DFT results

Hf-Mn-Pd compound Hf₃Mn₂Pd (space group P4/mmm, no. 123) by vdW-DF-C09 → volume 16.1 Å³/atom
Mo-Ir-Al compound MoIr₂Al (space group P4/mmm, no. 123) by SCAN+rVV10 → volume 13.7 Å³/atom
EuAgSeF (space group P4/nmm, no. 129), +1% uniaxial strain along [110] by DFT (PBEsol) → volume 18.8 Å³/atom; vs measured: unstrained EuAgSeF (P4/nmm): volume 19.89 Å³/atom (293 K, diffraction)
Ca-Mg compound Ca₅Mg (space group P4/mmm, no. 123) by DFT (PBEsol) → volume 37.4 Å³/atom